{"compound": "Ca2InN", "space_group": "Cmcm", "method": "HSE06", "computed band gap [eV]": 0.0, "lab value": "band gap = 0 eV (a metal, no gap)"}
{"compound": "eta-Hf3N2", "space_group": "R-3m, #166", "system": "(01-15) facet", "method": "r2SCAN", "work function [eV]": 3.3}
{"compound": "tetragonal MgCdZn2Te4", "space_group": "I-4, #82", "method": "HSE06", "computed lowest direct bandgap [eV]": 2.29}
{"compound": "hexagonal perovskite Ba5Nb4O15", "method": "r2SCAN", "heat of formation [eV/atom]": -3.2}
{"compound": "monoclinic BaCaGaF7", "space_group": "P2_1/c, #14", "method": "DD-r2SCANH with spin-orbit coupling", "computed band gap [eV]": 11.9}
{"compound": "tetragonal Pb2ZrTiO6", "space_group": "P4mm, #99", "method": "r2SCAN", "magnetic moment per atom [μ_B/atom]": 0.0}
{"compound": "monoclinic YHf2N3", "space_group": "C2/m, #12", "system": "(131) facet", "method": "r2SCAN", "work function [eV]": 1.7}
{"compound": "Heusler Pd2TiSn", "space_group": "Fm-3m", "method": "r2SCAN", "density [g/cm³]": 9.53, "energy relative to competing phases [meV per atom]": 25, "cohesive energy Ec [eV/atom]": 4.64, "DOS at the Fermi level [per eV per atom]": 0.57}
{"compound": "diopside (CaMgSi2O6)", "method": "HSE06", "magnetic moment per atom [μ_B/atom]": 0.0}
{"compound": "rhombohedral TlYO3", "space_group": "R3c, #161", "method": "the study of doping limits (r2SCAN, against HSE06's band edges)", "CBM energy minus n-type Fermi-level pinning energy [eV]": -0.73, "p-type doping limit above the VBM [eV]": 0.98}
{"compound": "trigonal Bi2SbSe3", "space_group": "P-3m1, #164", "method": "r2SCAN", "G-modulus [GPa]": 15, "Young's modulus of elasticity [GPa]": 37}
{"compound": "FeCo3", "space_group": "Fm-3m", "method": "r2SCAN", "mean formation energy of a set of vacancies [eV]": 1.56}
{"compound": "cubic Ba2FeNbO6", "space_group": "Fm-3m, #225", "method": "r2SCAN", "density [g/cm³]": 6.45, "energy relative to competing phases [meV per atom]": -17, "cohesive energy Ec [eV/atom]": 6.07}
{"compound": "hexagonal PaZr2", "space_group": "P-6m2, #187", "system": "(11-20) facet", "method": "r2SCAN+rVV10", "work function [eV]": 4.0}
{"compound": "tetragonal ZnPt(CN)4", "space_group": "P4_2/mcm, #132", "method": "r2SCAN+rVV10", "density [g/cm³]": 3.20, "energy relative to competing phases [meV per atom]": 269, "cohesive energy Ec [eV/atom]": 5.66}
{"compound": "tetragonal Ta3Ni2", "space_group": "I4/mmm, #139", "method": "r2SCAN", "density [g/cm³]": 14.56, "energy relative to competing phases [meV per atom]": 104, "cohesive energy Ec [eV/atom]": 6.80, "DOS at the Fermi level [per eV per atom]": 0.69}
{"compound": "orthorhombic perovskite LuCoO3", "method": "r2SCAN", "computed band gap [eV]": 1.1}
{"compound": "Pd5ZnS", "space_group": "P4/mmm", "method": "r2SCAN", "density [g/cm³]": 10.02, "energy relative to competing phases [meV per atom]": 5, "cohesive energy Ec [eV/atom]": 3.92, "DOS at the Fermi level [per eV per atom]": 0.31}
{"compound": "orthorhombic Mg2Co5B4", "space_group": "Fmmm, #69", "system": "(021) facet", "method": "r2SCAN", "surface energy [J m-2]": 2.3}
{"compound": "orthorhombic Y3CuGe3", "space_group": "Imm2, #44", "method": "r2SCAN", "density [g/cm³]": 6.04, "energy relative to competing phases [meV per atom]": 61, "cohesive energy Ec [eV/atom]": 4.81, "DOS at the Fermi level [per eV per atom]": 0.50}
{"compound": "tetragonal Bi15V16AsO64", "space_group": "I-4m2, #119", "method": "HSE06", "computed band gap [eV]": 3.6}
{"compound": "Zr2InN", "space_group": "P63/mmc", "method": "r2SCAN, at 300 K with vibrations", "V(300 K) from r2SCAN with phonon contributions [Å³ per atom]": 17.64}
{"compound": "tetragonal MgPd4Au4", "space_group": "I4/mmm, #139", "method": "r2SCAN", "computed band gap [eV]": 0.0}
{"compound": "tetragonal Cu2ZnGeTe4", "space_group": "I-4, #82", "method": "the study of doping limits (r2SCAN, against HSE06's band edges)", "CBM energy minus n-type Fermi-level pinning energy [eV]": 0.21, "p-type doping limit above the VBM [eV]": -0.09}